Simulation summary

crystal & symmetry & functional & result & experiment \\
\hline
Bi2CdZrO6 & R3 & HSE06 with spin-orbit coupling & share of the conduction edge's spins on one axis in HSE06 95 %; spin splitting at the conduction edge in HSE06 293 meV; band gap with spin-orbit coupling in HSE06 3.83 eV; spin splitting at the valence edge in HSE06 21 meV; Rashba coefficient of the conduction edge in HSE06 1.13 eV Å; overall share of the conduction edge's spins on one axis in HSE06 86 % & - \\
aktashite (Cu$_6$Hg$_3$As$_4$S$_{12}$) & - & HSE06 with spin-orbit coupling & share of the conduction edge's spins on one axis in HSE06 50 %; spin splitting at the conduction edge in HSE06 0.000 meV; band gap with spin-orbit coupling in HSE06 1.29 eV; share of the valence edge's spins on one axis in HSE06 100 %; spin splitting at the valence edge in HSE06 1 meV; Rashba coefficient of the conduction edge in HSE06 0.06 eV Å & - \\
RbBiF$_4$ & P2$_1$ & HSE06 with spin-orbit coupling & share of the conduction edge's spins on one axis in HSE06 100 %; spin splitting at the conduction edge in HSE06 398 meV; band gap with spin-orbit coupling in HSE06 4.70 eV; share of the valence edge's spins on one axis in HSE06 58 %; spin splitting at the valence edge in HSE06 3 meV; Rashba coefficient of the conduction edge in HSE06 1.60 eV Å & - \\
Rb2Zn3Te4 & C222 & HSE06 with spin-orbit coupling & share of the conduction edge's spins on one axis in HSE06 52 %; spin splitting at the conduction edge in HSE06 1 meV; band gap with spin-orbit coupling in HSE06 1.88 eV; spin splitting at the valence edge in HSE06 1 meV; Rashba coefficient of the conduction edge in HSE06 0.17 eV Å; Rashba coefficient of the valence edge in HSE06 0.09 eV Å & - \\
KBi$_3$O$_4$Cl$_2$ & Amm2 & HSE06 with spin-orbit coupling & share of the conduction edge's spins on one axis in HSE06 54 %; spin splitting at the conduction edge in HSE06 251 meV; band gap with spin-orbit coupling in HSE06 3.15 eV; spin splitting at the valence edge in HSE06 44 meV; Rashba coefficient of the conduction edge in HSE06 1.52 eV Å; overall share of the conduction edge's spins on one axis in HSE06 53 % & - \\
ordered BiIn$_{0.5}$Al$_{0.5}$Se$_3$ & R3m & HSE06 with spin-orbit coupling & share of the conduction edge's spins on one axis in HSE06 50 %; spin splitting at the conduction edge in HSE06 174 meV; band gap with spin-orbit coupling in HSE06 0.52 eV; share of the valence edge's spins on one axis in HSE06 50 %; spin splitting at the valence edge in HSE06 152 meV; Rashba coefficient of the conduction edge in HSE06 1.95 eV Å & - \\
PbZnGeO4 & Cc & HSE06 with spin-orbit coupling & share of the conduction edge's spins on one axis in HSE06 100 %; spin splitting at the conduction edge in HSE06 202 meV; band gap with spin-orbit coupling in HSE06 4.51 eV; share of the valence edge's spins on one axis in HSE06 67 %; spin splitting at the valence edge in HSE06 14 meV; Rashba coefficient of the conduction edge in HSE06 1.04 eV Å & - \\
Na$_2$CaCdAs$_2$ & Pmc2$_1$ & HSE06 with spin-orbit coupling & share of the conduction edge's spins on one axis in HSE06 61 %; spin splitting at the conduction edge in HSE06 0.000 meV; band gap with spin-orbit coupling in HSE06 0.80 eV; share of the valence edge's spins on one axis in HSE06 100 %; spin splitting at the valence edge in HSE06 31 meV; Rashba coefficient of the conduction edge in HSE06 0.09 eV Å & - \\
iodic acid & P2$_1$2$_1$2$_1$ & HSE06 with spin-orbit coupling & share of the conduction edge's spins on one axis in HSE06 100 %; spin splitting at the conduction edge in HSE06 179 meV; band gap with spin-orbit coupling in HSE06 4.55 eV; spin splitting at the valence edge in HSE06 31 meV; Rashba coefficient of the conduction edge in HSE06 0.85 eV Å; overall share of the conduction edge's spins on one axis in HSE06 100 % & - \\
4H-cadmium iodide & - & HSE06 with spin-orbit coupling & share of the conduction edge's spins on one axis in HSE06 95 %; spin splitting at the conduction edge in HSE06 3 meV; band gap with spin-orbit coupling in HSE06 2.77 eV; spin splitting at the valence edge in HSE06 0.000 meV; Rashba coefficient of the conduction edge in HSE06 0.13 eV Å; Rashba coefficient of the valence edge in HSE06 0.00 eV Å & band gap = 3.47 eV (an indirect gap, at an unstated temperature, from the absorption edge) \\
chalcopyrite silver indium selenide & - & HSE06 with spin-orbit coupling & share of the conduction edge's spins on one axis in HSE06 50 %; spin splitting at the conduction edge in HSE06 0.000 meV; band gap with spin-orbit coupling in HSE06 0.97 eV; share of the valence edge's spins on one axis in HSE06 50 %; spin splitting at the valence edge in HSE06 10 meV; split-off energy of the valence edge in HSE06 0.285 eV & band gap = 1.24 eV (chalcopyrite, 300 K) \\
Zn$_3$PIBr$_2$ & Pm & HSE06 with spin-orbit coupling & share of the conduction edge's spins on one axis in HSE06 53 %; spin splitting at the conduction edge in HSE06 0.000 meV; band gap with spin-orbit coupling in HSE06 2.81 eV; share of the valence edge's spins on one axis in HSE06 99 %; spin splitting at the valence edge in HSE06 1 meV; Rashba coefficient of the conduction edge in HSE06 0.05 eV Å & - \\